(H3O)SbF6 (I213): theory against experiment

Volume
- experiment: 11.78 Å³/atom (diffraction)
- calculated, r2SCAN+rVV10: 11.17 Å³/atom